According to DFT-r2SCAN, VCuBr2F (P2/m) (at 10 GPa) has a lattice constant a of 3.891 Å, a lattice constant b of 3.429 Å, a lattice constant c of 6.844 Å, a density of 5.541 g/cm³, a mean distance to the nearest neighbour of 2.265 Å and a shortest distance from Cu to its first shell of neighbours of 2.477 Å.
According to DFT (LDA), Ge2Ti2Te5 (P-3m1, trigonal) ((11-20) biaxial strain, ε = +1.5%) has a density of states within about 0.2 eV of the Fermi level of 0.739 states/eV per atom.
According to DFT-PBE, quartz (silicon(IV) oxide) (P3121, trigonal) (remark: without LO-TO splitting) has a highest zone-center phonon of 1138 cm-1. In the lab, it shows a highest zone-centre phonon of 1157 cm⁻¹ (1.5 K, infrared reflectivity fit).
At the rSCAN level, gallium mononitride (P63/mmc, hexagonal) shows an energy relative to the wurtzite structure of 548.8 meV/atom.
According to DFT-PBE, PbZrNBi (P3m1) has a density of 8.596 g/cm³, a mean distance to the nearest neighbour of 2.510 Å, a lattice constant a of 3.537 Å, a lattice constant c of 9.298 Å and a mean distance from the Bi site to its first shell of neighbours of 3.074 Å.
According to AM05, HfV3O8 (P-4m2, tetragonal) has a volume of 9.6 Å³/atom.
At the DFT (LDA) level, Tl2Na2PBr (P4mm, tetragonal) (remark: without LO-TO splitting) shows a highest zone-center phonon of 240 cm-1.
At the DFT-r2SCAN level, Si4C3Ge (Amm2, orthorhombic) (+0.8% axial strain in the [010] direction) shows a density of states within about 0.2 eV of the Fermi level of 0.094 states/eV per atom, an energy relative to the unstrained cell of 0.672 meV/atom and a uniaxial stress, positive in tension of 2.170 GPa.